CaSc4O6 (Cmcm) | r2SCAN meta-GGA | incompressibility 162 GPa
AlGeS (Cmcm) | r2SCAN meta-GGA | incompressibility 18 GPa
BiS (P-3m1) | r²SCAN+rVV10 | incompressibility 36 GPa
painite (CaAl9ZrO15(BO3)) | r2SCAN meta-GGA | incompressibility 219 GPa
Hf3TaN (Pm-3m) | r2SCAN meta-GGA | incompressibility 176 GPa
In2GeSb2 (C2/m) | r²SCAN+rVV10 | incompressibility 32 GPa
YSc3O (P21/c) | r2SCAN meta-GGA | incompressibility 68 GPa
Ca2AuN (Cmcm) | r2SCAN meta-GGA | incompressibility 65 GPa
K2Ga2Sb2O7 (P-3m1) | r2SCAN meta-GGA | incompressibility 49 GPa
MnAu (P4/mmm) | r2SCAN meta-GGA | incompressibility 122 GPa
Zr5Bi (Cmmm) | r2SCAN meta-GGA | incompressibility 94 GPa
Fe2Co2Ge (R-3m) | r2SCAN meta-GGA | incompressibility 200 GPa
Rh6Ga5 (I4/mmm) | r2SCAN meta-GGA | incompressibility 211 GPa
Fe3Pd5 (Cmmm) | r2SCAN meta-GGA | incompressibility 180 GPa
zinc tungstate (P2/c) | r2SCAN meta-GGA | incompressibility 161 GPa; vs measured: bulk modulus = 145 GPa (wolframite, powder, high-pressure x-ray diffraction)
Ba2Si5N8 (Pmn21) | r2SCAN meta-GGA | incompressibility 174 GPa